DFT results

crystal; symmetry; system; method; remark; computed band gap [eV]; measured
hexagonal NiCo2SiGe; P-6m2; +3% biaxial strain in the (0001) plane, other dimensions held; PBE; -; 0.00; -
trigonal AlBN2; P3m1; -; GW (G₀W₀@PBE); -; 5.60; -
chalcopyrite magnesium germanium arsenide; -; -; HSE06@PBE; -; 1.42; -
CoCu; P-6m2; -1% uniaxial strain along [11-20]; r2SCAN; -; 0.00; -
B27 iron monoboride; -; +1.6% biaxial strain in the (001) plane; r2SCAN; -; 0.00; unstrained FeB (Pnma): band gap = 0 eV (a metal, no gap)
Al2Cu; P-3m1; +1% biaxial strain in the (0001) plane; PBE; -; 0.00; unstrained Al2Cu (Al2Cu type, I4/mcm): band gap = 0 eV (a metal, no gap)
TiHf2NbS8; Cmm2; -; rSCAN; -; 0.00; -
trigonal ordered GaTe0.5Se0.5; P3m1; at 6 GPa; PBE+D3(BJ); doubtful: the gap is so narrow that the bands may be crossed or inverted; 0.09; GaTe0.5Se0.5 (alloy, monoclinic, C2/m): band gap = 1.8 eV (nanostructure, photoluminescence)
Sr2TiPbO6; P4/mmm; -; HSEsol; -; 1.18; -
hexagonal LaInGa; P-6m2; -0.75% biaxial strain in the (10-10) plane; PBE+D3(BJ); -; 0.00; -
monoclinic Sn3Si5C4Ge4; Pm; -; PBE; -; 0.00; -
orthorhombic PbV2O6 (lead metavanadate); Pnma; +2.4% shear strain between [001] and [010]; PBEsol; -; 2.01; unstrained PbV2O6 (Pnma): band gap = 2.6 eV
orthorhombic MgSn2ZnO4; Imm2; at 3 GPa; r2SCAN+rVV10; -; 1.55; -
rhombohedral Ga2Al3As4Sb; R3m; +3.6% biaxial strain in the (10-10) plane; PBE; -; 0.00; -
InS; P-6m2; +3% biaxial strain in the (0001) plane; LDA; -; 0.00; unstrained InS (Pnnm): band gap = 1.9 eV (single crystal, 300 K, optical measurements)
tetragonal CaTi2SnO6; P4/mmm; -; PBEsol; -; 1.53; -